| Compound | Symmetry | Case | Functional | Remark | Result | experiment |
|---|---|---|---|---|---|---|
| Al4NAs2Sb | R3m | - | PBE | - | density of states within about 0.2 eV of the Fermi energy 0.083 states/eV per atom | - |
| tetragonal SrPbTi₂O₆ | No. 123 | +1% isotropic strain within the (001) plane | r2SCAN | - | E(ε) − E(0) 2.697 meV per atom; direction-averaged in-plane stress σ_ip (positive for tension) 3.513 GPa | - |
| L10 NiMn | - | - | PBE | - | cell length a 2.890 Å; c-axis lattice parameter 2.980 Å; ρ_calc 7.581 g/cm^3; average nearest-neighbor distance 2.529 Å | a = 2.61, c = 3.49 Å (diffraction) |
| tetragonal KMgScN₂ | No. 115 | - | AM05 | - | formation enthalpy -0.96 eV/atom | - |
| orthorhombic Ti₃VSi₂Ge₂ | No. 47 | +1.6% isotropic strain within the (001) plane | r2SCAN | - | cell length a 3.637 Å; cell parameter along the b axis 4.509 Å; c-axis lattice parameter 7.348 Å; ρ_calc 5.458 g/cm^3; average nearest-neighbor distance 2.574 Å; distance from vanadium to the closest atom in its first coordination shell 2.553 Å | - |
| orthorhombic Ba₂SrHf₃O₉ | No. 65 | at a pressure of 20 GPa | WC | - | volume 13.0 Å³/atom | - |
| MnMoGe2 | P21 | -2% biaxial strain in the (001) plane | MACE-MPA-0 (machine-learned potential) | - | volume 14.5 Å³/atom | - |
| monoclinic ordered In₀.₇₅Al₀.₂₅N | No. 8 | +1.5% (001) biaxial strain, out-of-plane dimension fixed | PBEsol | - | electron band mass 0.05 mₑ | - |
| chalcopyrite AgGaSe2 | I-42d | +1.6% uniaxial strain along [100] | PBE+D3(BJ) | - | calculated energy gap 0.28 eV | unstrained AgGaSe2 (chalcopyrite, I-42d): band gap = 1.8 eV (298 K, direct) |
| ZnGeN2 | R3m | - | SevenNet-0 (machine-learned potential) | without LO-TO splitting | top zone-centre optical mode 741 1/cm | ZnGeN2 (Pna21): highest zone-centre phonon = 785.9 cm⁻¹ (single crystal, polarized micro-Raman) |
| orthorhombic MnFe₂Pt₄Ni₅ | No. 47 | uniaxial [100] strain of +2% | PBEsol | - | calculated energy gap 0.00 eV | - |
| monoclinic ordered Sn₀.₂₅Ge₀.₇₅S₀.₂₅Se₀.₇₅ | No. 6 | uniaxial [001] strain of +3% | HSE06@PBE | - | calculated lowest direct band-gap energy E_dir 1.330 eV | - |
| orthorhombic Al₃N₂P | No. 44 | - | LDA | - | compression modulus 152 GPa | - |
| triclinic ordered Cd₀.₂₅Zn₀.₇₅O | No. 1 | - | PBEsol | - | volume 12.9 Å³/atom | - |
| orthorhombic ordered Zr₀.₅Ti₀.₅Si | No. 26 | +2.4% (001) biaxial strain, out-of-plane dimension fixed | SevenNet-l3i5 (machine-learned potential) | - | E(ε) − E(0) 18.52 meV per atom; direction-averaged in-plane stress σ_ip (positive for tension) 7.039 GPa | - |
| orthorhombic Fe₃Ni₅ | No. 25 | +1% isotropic strain within the (001) plane | PBEsol | - | density of states within about 0.2 eV of the Fermi energy 1.029 states/eV per atom; spin polarization near E_F -67.04 %; max. atomic spin moment m_s 2.729 Bohr magnetons | - |
| Ni4SiGe3 | Pm | - | PET-OMat-S (machine-learned potential) | - | formation enthalpy -0.33 eV/atom | - |
| orthorhombic Rb₂VPAs | No. 71 | at a pressure of 1.5 GPa | PBEsol | - | volume 25.9 Å³/atom | - |
| orthorhombic Ba₄AlSn₃ | No. 25 | +3.6% isotropic strain within the (001) plane | PBE | - | volume 41.7 Å³/atom | - |
| PdAu4 | C2/m | +3% biaxial strain in the (010) plane | PBE | - | density of states within about 0.2 eV of the Fermi energy 0.322 states/eV per atom | - |
| hexagonal ZrSiC₂ | No. 186 | - | PBE | - | volume 13.5 Å³/atom | - |
| monoclinic ordered In₀.₄Al₀.₆As | No. 5 | +1% isotropic strain within the (001) plane | HSE06@PBE | - | calculated energy gap 1.34 eV | - |
| orthorhombic H₂MnFeO₄ | No. 26 | - | r2SCAN | - | cell length a 3.050 Å; cell parameter along the b axis 4.536 Å; c-axis lattice parameter 9.750 Å; ρ_calc 4.353 g/cm^3; average nearest-neighbor distance 1.396 Å; distance from hydrogen to the closest atom in its first coordination shell 0.990 Å | - |
| monoclinic Zr₃GeO₈ | No. 12 | - | PBE | - | compression modulus 193 GPa | - |
| In2GaSb2As | P3m1 | - | LDA | - | formation enthalpy -0.12 eV/atom | - |
| InAlGa2O6 | R3 | +3% uniaxial strain along [1-100], other dimensions held | PBE | - | electron band mass 0.21 mₑ | - |
| tetragonal ordered Sr₀.₅Ca₀.₅TaO₃ | No. 121 | +3% isotropic strain within the (110) plane | r2SCAN | - | calculated energy gap 0.00 eV | - |
| monoclinic ordered Mg₀.₅CdHg₀.₅CuO₃ | No. 8 | - | SevenNet-l3i5 (machine-learned potential) | - | volume 14.5 Å³/atom | - |
| InGaN2 | P3m1 | - | PBE | doubtful: the gap is so narrow that the bands may be inverted | electron band mass 0.04 mₑ | - |
| trigonal CaGaSnH | No. 156 | - | PBE+D3 | - | volume 20.3 Å³/atom | volume = 20.68 Å³/atom (diffraction) |
| tetragonal GdRu₄Ga₈ | No. 139 | - | PET-OMat-S (machine-learned potential) | - | polycrystalline shear modulus in the Voigt-Reuss-Hill approximation 57.44 GPa; E_Hill 149.9 GPa; elastic stiffness constant C11 213.8 GPa; elastic stiffness constant C12 83.22 GPa; elastic stiffness constant C13 91.94 GPa; elastic stiffness constant C33 192.3 GPa | - |
| tetragonal BaLaGaO₄ | No. 107 | - | MACE-MPA-0+D3(BJ) (machine-learned potential) | without LO-TO splitting | top zone-centre optical mode 571 1/cm | - |